DFT results

1. 1T-TiTe2 (P-3m1), +3% biaxial strain in the (0001) plane: PBE+D3(BJ) a-axis lattice constant 3.809 Å, c 6.257 Å, crystal density 6.400 g cm⁻³, mean nearest-neighbour distance 2.769 Å, minimum first-shell distance around Te 2.769 Å, longest Te bond length in the first coordination shell 2.769 Å; vs experiment: unstrained TiTe2 (CdI2 type (C6), P-3m1): a = 3.77, c = 6.51 Å; unstrained TiTe2 (CdI2 type, P-3m1): density 6.26 g/cm³ (X-ray diffraction)
2. ordered InSe$_{0.75}$S$_{0.25}$ (P3m1), (0001) plane strained biaxially by -2%: PBE+D3(BJ) a-axis lattice constant 3.907 Å, c 16.66 Å, crystal density 5.490 g cm⁻³, mean nearest-neighbour distance 2.606 Å, minimum first-shell distance around Se 2.627 Å, longest Se bond length in the first coordination shell 2.630 Å
3. rock-salt NaCl (Fm-3m): GGA-PBE a-axis lattice constant 5.685 Å, crystal density 2.113 g cm⁻³, mean nearest-neighbour distance 2.842 Å, minimum pair distance r$_{min}$ around Na sites 2.842 Å; vs experiment: a = 5.64 Å, density 2.164 g/cm³ (from X-ray lattice constant)
4. Cr$_{7}$NaO$_{12}$ (Im$\bar{3}$): PBE+U a-axis lattice constant 7.439 Å
5. La2YLuO6 (Pm), -2% uniaxial strain along [001]: GGA-PBE a-axis lattice constant 6.104 Å, b lattice parameter 3.925 Å, c 6.326 Å, crystal density 7.000 g cm⁻³, mean nearest-neighbour distance 2.263 Å, minimum first-shell distance around La 2.332 Å
6. Cd4HgSe2Te3 (Imm2): GGA-PBEsol a-axis lattice constant 4.503 Å, b lattice parameter 4.504 Å, c 31.35 Å, crystal density 6.219 g cm⁻³, mean nearest-neighbour distance 2.731 Å, minimum first-shell distance around Hg 2.804 Å
7. cinnabar-type HgTe, P = 1 GPa: r²SCAN a-axis lattice constant 4.573 Å, c 10.30 Å, crystal density 8.765 g cm⁻³, mean nearest-neighbour distance 2.727 Å, minimum first-shell distance around Hg 2.727 Å, longest Hg bond length in the first coordination shell 2.727 Å; vs experiment: HgTe (zincblende, F-43m) at ambient pressure: density 8.08 g/cm³
8. NbTaO$_{5}$ (Pm): r²SCAN a-axis lattice constant 3.842 Å, b lattice parameter 3.858 Å, c 6.797 Å, crystal density 6.067 g cm⁻³, mean nearest-neighbour distance 1.925 Å, conventional unit cell angle β 105.9 deg
9. ordered CdS$_{0.5}$Se$_{0.5}$ (P3m1), +1.5% [0001] uniaxial strain: GGA-PBEsol a-axis lattice constant 4.183 Å, c 6.969 Å, crystal density 5.280 g cm⁻³, mean nearest-neighbour distance 2.553 Å, minimum first-shell distance around Cd 2.529 Å, longest Cd bond length in the first coordination shell 2.645 Å
10. Zn$_{5}$Hg$_{2}$S$_{6}$Se (R3m), (0001) plane strained biaxially by -0.75%: GGA-PBE a-axis lattice constant 3.935 Å, c 69.54 Å, crystal density 5.339 g cm⁻³, mean nearest-neighbour distance 2.394 Å, minimum first-shell distance around Hg 2.531 Å, longest Hg bond length in the first coordination shell 2.639 Å
11. rutile TaO2 (P42/mnm), at 9 GPa: GGA-PBEsol a-axis lattice constant 4.908 Å, c 2.821 Å, crystal density 10.41 g cm⁻³, mean nearest-neighbour distance 1.984 Å, minimum first-shell distance around Ta 1.984 Å, longest Ta bond length in the first coordination shell 2.049 Å; vs experiment: TaO2 (tetragonal, P42/mnm) at ambient pressure: a = 4.709, c = 3.065 Å, density 10 g/cm³ (298 K)
12. Bi$_{2}$SbTe$_{3}$ (P3m1), +1.2% [1$\bar{1}$00] uniaxial strain: PBE+D3(BJ) a-axis lattice constant 4.418 Å, c 23.56 Å, crystal density 7.749 g cm⁻³, mean nearest-neighbour distance 3.077 Å, minimum first-shell distance around Te 3.017 Å, longest Te bond length in the first coordination shell 3.423 Å
13. Zn$_{5}$MgO$_{6}$ (R3), P = 4 GPa: GGA-PBE a-axis lattice constant 5.630 Å, c 15.66 Å, crystal density 5.181 g cm⁻³, mean nearest-neighbour distance 1.973 Å, minimum first-shell distance around Zn 1.978 Å, longest Zn bond length in the first coordination shell 1.998 Å
14. fluorite-type In$_{2}$Au: GGA-PBEsol a-axis lattice constant 6.535 Å, crystal density 10.15 g cm⁻³, mean nearest-neighbour distance 2.830 Å; vs experiment: a = 6.515 Å (fluorite type), density 10.3 g/cm³
15. Na4AuVO5 (Cmcm): PBE+U a-axis lattice constant 9.703 Å, b lattice parameter 5.848 Å, c 10.84 Å
16. Os$_{4}$Mn$_{2}$Ta$_{9}$ (Cmm2): GGA-PBE a-axis lattice constant 13.86 Å, b lattice parameter 13.89 Å, c 5.074 Å
17. FeCo (R$\bar{3}$m): GGA-PBEsol a-axis lattice constant 2.479 Å, c 12.10 Å, crystal density 8.884 g cm⁻³, mean nearest-neighbour distance 2.472 Å; vs experiment: FeCo (wairauite, Pm-3m): density 8.23 g/cm³ (calculated from X-ray cell)
18. Pb$_{3}$Ge$_{2}$Se$_{5}$ (R$\bar{3}$m), P = 1.5 GPa: GGA-PBEsol a-axis lattice constant 4.107 Å, c 51.00 Å, crystal density 7.769 g cm⁻³, mean nearest-neighbour distance 2.878 Å, minimum first-shell distance around Se 2.798 Å, longest Se bond length in the first coordination shell 3.007 Å
19. ordered Ge$_{0.5}$Si$_{0.5}$O$_{2}$ (P6$_{3}$): GGA-PBE a-axis lattice constant 5.136 Å, c 8.944 Å, crystal density 2.677 g cm⁻³, mean nearest-neighbour distance 1.645 Å, minimum first-shell distance around O 1.614 Å, longest O bond length in the first coordination shell 1.750 Å
20. ordered NbAs$_{0.5}$P$_{0.5}$ (Pc), +1% [010] uniaxial strain: GGA-PBE a-axis lattice constant 4.822 Å, b lattice parameter 4.868 Å, c 6.246 Å, crystal density 7.161 g cm⁻³, mean nearest-neighbour distance 2.566 Å, minimum first-shell distance around P 2.558 Å
21. W$_{2}$Ta (Fmmm): GGA-PBEsol a-axis lattice constant 3.185 Å, b lattice parameter 4.533 Å, c 13.50 Å, crystal density 18.70 g cm⁻³, mean nearest-neighbour distance 2.728 Å, minimum first-shell distance around Ta 2.770 Å
22. WSeTe, sheet, +1% uniaxial strain along a shortest lattice vector: GGA-PBEsol a-axis lattice constant 3.414 Å, b lattice parameter 5.819 Å, mean nearest-neighbour distance 2.581 Å, vertical height h between the lowest and highest atoms 3.759 Å, minimum first-shell distance around W 2.519 Å, longest W bond length in the first coordination shell 2.716 Å
23. In4PAs3 (I-42m): r²SCAN a-axis lattice constant 6.058 Å, c 12.11 Å, crystal density 5.343 g cm⁻³, mean nearest-neighbour distance 2.597 Å
24. GaInPSb (Pm), (001) plane strained biaxially by +0.75%: GGA-PBE a-axis lattice constant 7.141 Å, b lattice parameter 4.302 Å, c 7.403 Å, crystal density 4.925 g cm⁻³, mean nearest-neighbour distance 2.544 Å, minimum first-shell distance around Ga 2.419 Å
25. NbTaNaKO$_{6}$ (Pmmm): GGA-PBE a-axis lattice constant 4.001 Å, b lattice parameter 5.659 Å, c 5.662 Å, crystal density 5.595 g cm⁻³, mean nearest-neighbour distance 2.165 Å
26. GeSe$_{2}$ (I$\bar{4}$2d): GGA-PBE a-axis lattice constant 6.065 Å, c 9.644 Å, crystal density 4.317 g cm⁻³, mean nearest-neighbour distance 2.402 Å; vs experiment: a = 5.731, c = 9.691 Å (powder X-ray diffraction); GeSe2 (amorphous): density 4.22 g/cm³
27. Bi3Se4Br (C2/m), +1.6% uniaxial strain along [010]: GGA-PBEsol a-axis lattice constant 20.30 Å, b lattice parameter 4.122 Å, c 11.93 Å, crystal density 7.523 g cm⁻³, mean nearest-neighbour distance 2.812 Å, minimum first-shell distance around Se 2.721 Å
28. LaTiAl4 (P6/mmm): GGA-PBEsol a-axis lattice constant 4.450 Å, c 6.873 Å, crystal density 4.151 g cm⁻³, mean nearest-neighbour distance 2.746 Å, minimum first-shell distance around Al 2.569 Å, longest Al bond length in the first coordination shell 3.254 Å
29. HfSeTe (P$\bar{6}$m2), (0001) plane strained biaxially by -0.5%: rev-vdW-DF2 a-axis lattice constant 3.724 Å, c 13.55 Å, crystal density 7.861 g cm⁻³, mean nearest-neighbour distance 2.795 Å, minimum first-shell distance around Hf 2.716 Å, longest Hf bond length in the first coordination shell 2.874 Å
30. MoCrN$_{2}$ (P$\bar{3}$m1), (0001) plane strained biaxially by +2.4%: GGA-PBE (remark: doubtful) a-axis lattice constant 2.864 Å, c 5.331 Å, crystal density 7.715 g cm⁻³, mean nearest-neighbour distance 2.096 Å, minimum first-shell distance around N 2.067 Å, longest N bond length in the first coordination shell 2.184 Å
31. SrFeO2 (P4/mmm), no spin: DFT-LDA a-axis lattice constant 3.677 Å, c 3.582 Å, crystal density 6.015 g cm⁻³, mean nearest-neighbour distance 2.021 Å; vs experiment: SrFeO2 (P4/mmm): a = 3.991, c = 3.475 Å (295 K, synchrotron powder X-ray diffraction)
32. Zn$_{3}$Cd$_{2}$MgO$_{6}$ (Cm): r²SCAN a-axis lattice constant 12.36 Å, b lattice parameter 3.342 Å, c 7.933 Å, crystal density 5.656 g cm⁻³, mean nearest-neighbour distance 2.009 Å, conventional unit cell angle β 104.1 deg